crystal; space group; functional; volume [Å3/atom]; expt.
ScGa₂; #191; HSE06; 17.5; ScGa2 (Imma): volume 18.06 Å³/atom (diffraction)